DFT results

tetragonal PbZn4Se5 (I4/mmm), at 3 GPa by MACE-MPA-0 (machine-learned potential) => cell volume per atom 21 Å³/atom
trigonal ordered MgS0.5Te0.5 (P3m1), +2.4% biaxial strain in the (11-20) plane by PBEsol0 => calculated minimum direct band gap 2.614 eV
Bi3GaSe3Te3, ultrathin sheet by DFT-LDA => conduction band minimum below the vacuum level 5.2 eV
orthorhombic BaTiO3 (Cmcm), at 4 GPa by DFT (r2SCAN) => incompressibility 174 GPa; vs experimental value: BaTiO3 (P4mm) at ambient pressure: bulk modulus 174 GPa
Nb7Ni6 (R-3m), +3% biaxial strain in the (0001) plane, other dimensions held by DFT (PBE) => calculated band gap 0.0 eV
ZrTi3O8 (P-4m2) by rSCAN => electron band mass 0.74 m_e
hexagonal Cs2Se (P63/mmc) by DFT (PBE) => cell volume per atom 44 Å³/atom
K4CuAlF8 (C2/m), -3% biaxial strain in the (001) plane by PET-OMat-S (machine-learned potential) => strain energy 7.701 meV atom⁻¹, mean in-plane stress (negative in compression) -2.625 GPa
tetragonal Co2TlS2 (I4/mmm) by rev-vdW-DF2 => density of states within about 0.2 eV of the Fermi energy 0.693 states/eV per atom, spin polarisation near the Fermi level 24.48 %, largest atomic spin magnetic moment 0.754 Bohr magnetons; vs experimental value: ordered moment 0.82 μB (for Co, saturated moment per Co)
tetragonal Ti4CN (I-4m2) by DFT-LDA => cell volume per atom 12 Å³/atom
rhombohedral Li2BiNbO6 (R-3), +1% biaxial strain in the (0001) plane, other dimensions held by DFT (PBE) => mean nearest-neighbour distance 2.011 Å, shortest Bi–X distance (X in the first shell) 2.147 Å, longest Bi–neighbour distance in the first coordination sphere 2.147 Å
β-TaNO by DFT (PBEsol) => cell volume per atom 11 Å³/atom; vs experimental value: volume 10.76 Å³/atom (diffraction)
SnCd3Se2Te2 (P4mm) by rev-vdW-DF2 => lattice parameter a 4.225 Å, c-axis lattice parameter 11.93 Å, ρ 6.778 g/cc, mean nearest-neighbour distance 2.888 Å, shortest Se–X distance (X in the first shell) 2.827 Å, longest Se–neighbour distance in the first coordination sphere 2.988 Å
γ′-TiNi3 by DFT (PBEsol) => ρ 8.267 g/cc, mean nearest-neighbour distance 2.515 Å, lattice parameter a 3.556 Å, average distance from the Ni site to its 12 nearest neighbors 2.515 Å
hexagonal RuSi (P63/mmc), started as wurtzite by DFT (r2SCAN) => relative energy vs. the P213 polymorph 615.8 meV atom⁻¹
trigonal YGa2N3 (P-3m1) by PET-MAD-S 1.6+D3(BJ) (machine-learned potential) => cell volume per atom 11 Å³/atom
hexagonal NiS, +1.2% biaxial strain in the (0001) plane by DFT (r2SCAN) (remark: without LO-TO splitting) => maximum zone-center phonon frequency (no LO-TO splitting) 291 1/cm; vs experimental value: unstrained NiS (R3m): highest zone-centre phonon 370 cm⁻¹ (Raman)
beta-GaS (P63/mmc), -2.25% biaxial strain in the (0001) plane by PBE+D3(BJ) => strain energy 10.25 meV atom⁻¹, mean in-plane stress (negative in compression) -3.353 GPa
tetragonal KTi2TaO6 (P4mm) by DFT (PBE) (remark: not the ground state; doubtful) => largest atomic spin magnetic moment 1.225 Bohr magnetons
rhombohedral ordered Cd0.4Zn0.6Se0.2Te0.8 (R3m) by DFT (r2SCAN) => calculated minimum direct band gap 1.013 eV
monoclinic W2MoS6 (Cm), +2.4% biaxial strain in the (001) plane, other dimensions held by PBE+D3(BJ) => mean nearest-neighbour distance 2.404 Å, shortest W–X distance (X in the first shell) 2.397 Å, longest W–neighbour distance in the first coordination sphere 2.423 Å
rhombohedral ordered Sc0.5Al0.5N (R-3m) by DFT (PBEsol) => second-order elastic constant C33 510.9 GPa, second-order elastic constant C44 143.9 GPa, ν_H 0.220, longitudinal sound velocity v_l (polycrystalline) 10.25 km s⁻¹, transverse sound velocity v_t of the polycrystalline aggregate 6.137 km s⁻¹, Θ_D (elastic) 946.0 K
WGeO4 (P213) by DFT (PBE) => calculated band gap 3.9 eV
trigonal Ga5AlAs6 (P3m1), +0.8% uniaxial strain along [1-100] by PBE+D3(BJ) (remark: doubtful: the gap is so narrow that the bands may be inverted) => electron band mass 0.02 m_e